Simulation summary

perovskite KMgF3 [Pm-3m] was studied in HSEsol, where its static dielectric constant equals 6.5. When it is measured, the static permittivity is 5.98.
Within HSE06+D3, pyrite-type MnS₂ (remark: D3 may have made this false) is found to have a bulk modulus of 73 GPa. As measured, MnS2 (Pa-3) has a bulk modulus of 76 GPa (hauerite, powder, isothermal, static compression).
Within HSE06, fluorite UO₂ is found to have a spin moment of U of 1.71 μB. Experiment gives UO2 (Fm-3m) an ordered moment of 1.74 μB (fluorite, for U, 5 K).
KTP-type RbTiO(AsO₄) was studied in r2SCAN0, where its lattice constant a equals 13.189 Å, its lattice constant b equals 6.653 Å and its lattice constant c equals 10.691 Å. Experimentally, it has a = 13.218, b = 6.65, c = 10.761 Å (10 K, diffraction, on the paper's own axes).
Within LDA, orthorhombic IrSi is found to have a formation energy of -0.73 eV/atom. Measurements on it find a formation enthalpy of -127.6 kJ/mol, or -0.6612 eV/atom (powder, high-temperature mixing calorimetry).
Within HSE06, S1 Se1 Zr1 [P3m1, trigonal] (r2SCAN+rVV10 optimized structure) is found to have a calculated least direct gap of 2.05 eV.
B6 Sr1 [Pm3̄m, cubic] (r²SCAN-relaxed geometry) was studied in HISS, where its calculated band gap equals 0.60 eV. In the lab, B6 Sr1 (Pm-3m) shows a band gap of 1.15 eV (cubic hexaboride, single crystal, ARPES).
Ti2Ag [I4/mmm] was studied in r2SCAN-L, where its formation energy equals -0.03 eV/atom. In the lab, it shows a formation enthalpy of -6.901 kJ/mol, or -0.02384 eV/atom (powder, direct synthesis calorimetry).
Within rev-vdW-DF2, Cl5 Hg7 In1 S6 [P1̄, triclinic] is found to have a formation energy of -0.51 eV/atom.
Within vdW-DF2, AlV4S8 [F-43m] is found to have a volume of 19.1 Å³/atom.
Within PBEsol, B2 TiCo is found to have a spin moment of Ti of 0.00 μB and a spin moment of Co of 0.76 μB.
Within CAM-B3LYP, orthorhombic perovskite NdScO₃ (r²SCAN-relaxed geometry) (remark: 4f levels left out) is found to have a calculated least direct gap of 9.37 eV. When NdScO3 (Pnma) is measured, the band gap is 5.52 eV (film, ellipsometry).
HfGeO4 [I41/a] was studied in HSE06, where its formation energy equals -2.68 eV/atom.
Ba2 Hg1 S5 [Pnma, orthorhombic] was studied in r2SCAN+D3, where its formation energy equals -1.39 eV/atom.
Within B3LYP, zinc blende BP [F4̄3m, cubic] (r²SCAN-relaxed geometry) is found to have a calculated band gap of 2.65 eV. As measured, it has a band gap of 2.1 eV (indirect).
Within PBEsol, wurtzite CdS [P6₃mc, hexagonal] (remark: the highest polar mode's) is found to have a TO phonon at Γ of 237 cm⁻¹. Measurements on it find a zone-centre TO phonon of 228 cm⁻¹ (wurtzite, single crystal, A1).